DFT results

[DFT-PBEsol] TiMoSi4 in Amm2, -1.6% uniaxial strain along [100]: electronic density of states near the Fermi level (within about 0.2 eV) = 0.592 states/eV per atom, E_strain = 1.553 meV atom⁻¹, σ_uniaxial (tensile > 0) = -2.299 GPa
[LDA (VWN)] TiSnSe4, sheet: electronic density of states near the Fermi level (within about 0.2 eV) = 0.231 states/eV per atom
[DFT (LDA)] WCoSi in P3112: electronic density of states near the Fermi level (within about 0.2 eV) = 0.760 states/eV per atom
[DFT-PBEsol] Hf3Co3GeSi2 in P-6, on the lattice of Ti3Co3GeSi2: electronic density of states near the Fermi level (within about 0.2 eV) = 0.599 states/eV per atom
[DFT-PBE] Sn2Si3Ge5 in R3m, -3% uniaxial strain along [1-100]: electronic density of states near the Fermi level (within about 0.2 eV) = 0.081 states/eV per atom, E_strain = 6.689 meV atom⁻¹, σ_uniaxial (tensile > 0) = -2.657 GPa
[rSCAN] ZrSiGe2 in P3m1: electronic density of states near the Fermi level (within about 0.2 eV) = 0.262 states/eV per atom, Fermi velocity averaged over the Fermi surface = 2.239 10⁵ m/s
[DFT (LDA)] face-centered cubic Al, at 16 GPa: electronic density of states near the Fermi level (within about 0.2 eV) = 0.347 states/eV per atom, Fermi velocity averaged over the Fermi surface = 14.69 10⁵ m/s, polarization-averaged intraband plasma energy = 12.47 eV, orientation-averaged ρλ product = 5.070 10⁻¹⁶ Ω m²; vs measured: Al (Fm-3m) at ambient pressure: plasma energy 15.3 eV (Drude fit to optical data), product of resistivity and mean free path 7.6 10⁻¹⁶ Ω m² (single crystal, by Fuchs' model, residual resistivity against thickness)
[DFT-PBEsol] LiIrGa2 in Fm-3m, -1.5% biaxial strain in the (001) plane: electronic density of states near the Fermi level (within about 0.2 eV) = 0.384 states/eV per atom, Fermi velocity averaged over the Fermi surface = 8.121 10⁵ m/s, E_strain = 1.040 meV atom⁻¹, mean in-plane stress σ_∥ (positive = tensile) = -0.861 GPa
[RPBE] cubic Laves phase MgCu2, at 15 GPa: electronic density of states near the Fermi level (within about 0.2 eV) = 0.403 states/eV per atom
[DFT-PBE] PtCuAl in P3m1: electronic density of states near the Fermi level (within about 0.2 eV) = 0.451 states/eV per atom, Fermi velocity averaged over the Fermi surface = 6.788 10⁵ m/s
[SCAN] TaNbRu6 in P4/mmm, +0.75% uniaxial strain along [100]: electronic density of states near the Fermi level (within about 0.2 eV) = 1.112 states/eV per atom
[vdW-DF-cx] ZrPtSi2 in Pmn21, +1.2% biaxial strain in the (010) plane: electronic density of states near the Fermi level (within about 0.2 eV) = 0.300 states/eV per atom
[DFT-PBEsol] Sn3Sb5 in P4mm: electronic density of states near the Fermi level (within about 0.2 eV) = 0.281 states/eV per atom
[DFT-PBE] Nb3TiN4 in P-6m2, -3% biaxial strain in the (0001) plane: electronic density of states near the Fermi level (within about 0.2 eV) = 0.325 states/eV per atom, E_strain = 44.72 meV atom⁻¹, mean in-plane stress σ_∥ (positive = tensile) = -23.38 GPa
[PBE+D3(BJ)] SnPtSe4 in C2/m: electronic density of states near the Fermi level (within about 0.2 eV) = 0.126 states/eV per atom
[DFT (LDA)] HfZr in P-6m2, +1.5% biaxial strain in the (0001) plane: electronic density of states near the Fermi level (within about 0.2 eV) = 0.919 states/eV per atom
[DFT-PBE] CsCl-type RuSi, +2% biaxial strain in the (001) plane (remark: doubtful): electronic density of states near the Fermi level (within about 0.2 eV) = 0.143 states/eV per atom
[WC] FePtNi2 in Pmmm: electronic density of states near the Fermi level (within about 0.2 eV) = 1.067 states/eV per atom, Fermi velocity averaged over the Fermi surface = 2.650 10⁵ m/s, degree of spin polarisation around E_F = -53.47 %, maximum local spin moment = 2.849 μB
[r2SCAN+rVV10] HfVSiO6 in P3m1, at 10 GPa: electronic density of states near the Fermi level (within about 0.2 eV) = 0.538 states/eV per atom, degree of spin polarisation around E_F = 100 %, maximum local spin moment = 1.145 μB
[DFT-PBE] TaNbAsP in Imm2, at 2.5 GPa: electronic density of states near the Fermi level (within about 0.2 eV) = 0.168 states/eV per atom
[DFT (r2SCAN)] LiZn2Tl in I4/mmm: electronic density of states near the Fermi level (within about 0.2 eV) = 0.304 states/eV per atom, Fermi velocity averaged over the Fermi surface = 11.58 10⁵ m/s
[DFT-PBE] FeNi3Si2 in P-3m1: electronic density of states near the Fermi level (within about 0.2 eV) = 0.575 states/eV per atom, degree of spin polarisation around E_F = -4.55 %, maximum local spin moment = 1.034 μB
[DFT (LDA)] Na2Ni2CS in P4mm: electronic density of states near the Fermi level (within about 0.2 eV) = 0.422 states/eV per atom
[DFT-PBE] AlVN2H in P-6m2, +2% biaxial strain in the (0001) plane: electronic density of states near the Fermi level (within about 0.2 eV) = 0.187 states/eV per atom, degree of spin polarisation around E_F = -26.29 %, maximum local spin moment = 1.002 μB
[DFT-PBEsol] Se in Pmma: electronic density of states near the Fermi level (within about 0.2 eV) = 0.496 states/eV per atom
[DFT-PBEsol] Ni4Al3In in Im-3m: electronic density of states near the Fermi level (within about 0.2 eV) = 0.440 states/eV per atom, shear modulus (VRH average) = 66.47 GPa, aggregate Young's modulus Y (VRH) = 175.7 GPa, single-crystal elastic constant C11 = 204.5 GPa, single-crystal elastic constant C12 = 143.7 GPa, single-crystal elastic constant C44 = 111.4 GPa
[DFT-PBE] TiNiSi4 in R-3m, +1% uniaxial strain along [11-20]: electronic density of states near the Fermi level (within about 0.2 eV) = 0.345 states/eV per atom
[optB88-vdW] hexagonal NbB2, +1.2% biaxial strain in the (0001) plane: electronic density of states near the Fermi level (within about 0.2 eV) = 0.354 states/eV per atom, Fermi velocity averaged over the Fermi surface = 7.900 10⁵ m/s, E_strain = 4.267 meV atom⁻¹, mean in-plane stress σ_∥ (positive = tensile) = 6.042 GPa
[DFT (LDA)] Ga2InC2 in I4/mmm: electronic density of states near the Fermi level (within about 0.2 eV) = 0.427 states/eV per atom
[DFT-PBEsol] ScHfFe4 in F-43m, +1.5% biaxial strain in the (110) plane: electronic density of states near the Fermi level (within about 0.2 eV) = 0.770 states/eV per atom, degree of spin polarisation around E_F = 18.03 %, maximum local spin moment = 1.715 μB, mean in-plane stress σ_∥ (positive = tensile) = 4.210 GPa
[DFT-PBEsol] Mg4VN4 in P-43m, -2.4% biaxial strain in the (110) plane: electronic density of states near the Fermi level (within about 0.2 eV) = 0.328 states/eV per atom, degree of spin polarisation around E_F = 97.97 %, maximum local spin moment = 0.945 μB, E_strain = 11.76 meV atom⁻¹, mean in-plane stress σ_∥ (positive = tensile) = -6.506 GPa
[DFT (LDA)] Ru2PtNi in P2/m, at 5 GPa: electronic density of states near the Fermi level (within about 0.2 eV) = 1.395 states/eV per atom, Fermi velocity averaged over the Fermi surface = 3.245 10⁵ m/s